Simulation summary

At the r2SCAN level, NaBi2TaO6(100) surface in Pa-3, #205 shows an ionization potential of 6.39 eV. At the r²SCANh level, Li2Sn2Te3 in R-3m shows a formation energy per atom of -0.63 eV/atom. At the r²SCAN+rVV10 level, Zn3BeSe4(331) surface in P-43m, #215 shows a surface formation energy of 0.75 J m⁻². At the r²SCAN+rVV10 level, Tl4RaSe7 in Pc, #7 shows a calculated Kane energy E_P of the lowest direct interband transition of 2.94 eV. According to isotropic Eliashberg theory in r²SCAN, Y6Al2BC in Fm-3m, #225 (spin-orbit: if heavy) has a superconducting transition temperature from isotropic Eliashberg theory of 2.2 K. At the r2SCAN level, PbBi6O12 in P-1, #2 shows a bulk modulus B of 64 GPa. At the r2SCAN level, Ca2Si5N8 in Cc, #9 shows a rigidity modulus of 97 GPa and an elastic modulus (E) of 246 GPa. According to r2SCAN, zircon-type HfSiO4 (temperature: 300) has a r2SCAN Boltzmann-transport lattice thermal conductivity κ_l along the best-conducting direction at room temperature of 22.20 W/mK, an isotopically pure average lattice thermal conductivity at room temperature (r2SCAN, BTE) of 20.41 W/mK, a four-phonon scattering fraction for heat-carrying modes at room temperature from the Boltzmann transport equation with r2SCAN of 3.3 %, a phonon mean free path at 50% cumulative lattice thermal conductivity at room temperature (BTE, r2SCAN) of 89.3 nm, a phononic thermal conductivity κ_ph parallel to the crystallographic a axis at room temperature from the BTE at the r2SCAN level of 19.31 W/mK and a r2SCAN lattice thermal conductivity κ_L in the b direction at room temperature from the phonon Boltzmann equation of 19.31 W/mK. In the lab, it shows a thermal conductivity of 11 W/(m K) (polycrystal, 295 K). At the HSE06 level, Sr2HfTe4 in Pbam, #55 shows a calculated smallest direct gap of 1.01 eV. At the r2SCAN level, TiNb4MoAl2 in P-4m2, #115 shows a V/N of 16.9 Å3/atom. At the HSE06 level, Er2MoO6 in P2/c, #13 (temperature: 300) shows a lattice thermal cond. κ_latt ∥ c (T = 300 K, HSE06, Boltzmann eq.) of 3.63 W/mK. At the r²SCAN+rVV10 level, Th2P3S(001) surface in Pmma, #51 shows a surface formation energy of 0.81 J m⁻². At the r²SCAN+rVV10 level, K2PdP2(010) surface in Cmcm, #63 shows a surface formation energy of 0.48 J m⁻². According to r2SCAN, Tc2OsN in P-6m2, #187 has a formation energy per atom of -0.17 eV/atom. At the r²SCAN+rVV10 level, BeIrSbS2 in Pca21, #29 shows a rigidity modulus of 82 GPa and an elastic modulus (E) of 203 GPa. According to PBEsol, Y3Al5Si in P-62m has a total magnetic moment per atom of 0.00 Bohr magnetons per atom.